VZn3 (Pm-3m)
functional: PBE
volume: 14.0 Å^3/atom
observed: volume = 14.24 Å³/atom (diffraction)

KNiP (#129)
functional: r2SCAN+rVV10
volume: 25.3 Å^3/atom

HfRhIr (#62)
functional: r2SCAN
volume: 15.9 Å^3/atom

KCuCrF₆ (#99)
functional: r2SCAN+U
volume: 13.9 Å^3/atom
observed: KCuCrF6 (P21/c): volume = 13.50 Å³/atom (diffraction)